formula  symmetry  system  observed  theory  remark  result
Ti8MoWCo6  I4/mmm  on the lattice of Ti8MoWRh6  -  r2SCAN meta-GGA  -  magnetic moment 0.3 μB/atom
ZrNbZn6  Cmmm, No. 65  Cmmm ordering  -  HISS  -  calculated band gap 0.0 eV
Mo2NiPt  Pmm2, No. 25  under 6 GPa  -  SevenNet-0 (machine-learned potential)  -  volume 14 Å³/atom
PbSrCrSnO6  F-43m  -  -  r2SCAN meta-GGA  -  volume 12 Å³/atom
TaNbInC  P-3m1, No. 164  -  -  HSE06 hybrid DFT  -  bulk modulus 184 GPa
CrAu2  I4/mmm, No. 139  uniaxially strained by -1.2% along [001]  -  DFT (PBEsol)  -  volume 16 Å³/atom
NbTa2Fe3  P4/mmm, No. 123  -  -  DFT (PBEsol)  -  density of states within about 0.2 eV of the Fermi level 0.812 states/eV per atom; spin polarisation near the Fermi level 62.57 %; largest spin moment on one atom 1.124 μB; magnetocrystalline anisotropy (positive for an easy axis) 0.000 meV/atom; magnetocrystalline anisotropy per volume (positive for an easy axis) -0.003 MJ/m³; orbital moment of the most magnetic element 0.033 μB
Ta8Zn  I4/mmm  -  -  DFT (PBEsol)  -  density of states within about 0.2 eV of the Fermi level 0.948 states/eV per atom
CoPd2Zn  P4mm, No. 99  (001) biaxial strain, ε = +0.75%  -  DFT (PBEsol)  -  orbital moment of the most magnetic element 0.088 μB; energy relative to the unstrained cell 0.497 meV/atom; mean in-plane stress, positive in tension 0.747 GPa
rhombohedral LiNbO3  R3c, No. 161  +6.75% shear, axes [0001] and [11-20]  unstrained LiNbO3 (R3c): smallest direct gap = 3.9 eV (single crystal, 298 K, direct transition)  GLLB-SC  -  calculated smallest direct gap 6.104 eV
Ba2GaTaO6  Fm-3m  -  -  PET-MAD-S 1.6 (machine-learned potential)  -  bulk modulus 165 GPa
Fe2Co2Cu5Au3  Cm, No. 8  (001) biaxial strain, ε = -1%  -  HSE06 hybrid DFT  -  density of states within about 0.4 eV of the Fermi level 0.265 states/eV per atom; spin polarisation near the Fermi level -15.29 %; largest spin moment on one atom 3.248 μB
Ga2AlP3  Cm  at 1 GPa  -  DFT (PBEsol)  doubtful  electron effective mass 0.28 m_e
Mn4GaPb3  R3  -  -  mBEEF  -  density of states within about 0.2 eV of the Fermi level 0.636 states/eV per atom; spin polarisation near the Fermi level -37.42 %; largest spin moment on one atom 4.049 μB
NbVS2Se2  P-3m1  spins ferromagnetic  -  rVV10+SOC  -  magnetic moment 0.1 μB/atom
PtTe2  P-3m1, No. 164  -  -  HSE06 hybrid DFT  -  density of states within about 0.2 eV of the Fermi level 0.300 states/eV per atom; mean Fermi velocity 5.523 10⁵ m/s
MnSn2TaO8  Imm2, No. 44  -  -  DFT (PBEsol)  doubtful: the cell isn't fully relaxed  formation energy -2.0 eV/atom
Au2AgSb  P4/mmm, No. 123  at the lattice parameters of Pd2AgSb  -  HSE06 hybrid DFT  -  elastic constant C44 62.66 GPa
CuIn2AlO5  P3m1, No. 156  -  -  r²SCAN+rVV10  -  formation energy -1.7 eV/atom
Sr2Pd2Ag  C2/c, No. 15  -  -  DFT-LDA  -  volume 22 Å³/atom
TaGeSb  P4/nmm, No. 129  -  -  PET-OMat-S (machine-learned potential)  -  bulk modulus 127 GPa
ordered Sn0.5Si0.5O2  P312, No. 149  (0001) biaxial strain, ε = +3%  -  HSE06 hybrid DFT  -  calculated smallest direct gap 3.843 eV
CdHg3Se3Te  Amm2, No. 38  -  -  DFT (PBEsol)  -  volume 30 Å³/atom
NbPt3  Pm-3m, No. 221  uniaxially strained by -0.75% along [001]  unstrained NbPt3 (P21/m): volume = 15.35 Å³/atom (diffraction)  DFT (PBEsol)  -  volume 15 Å³/atom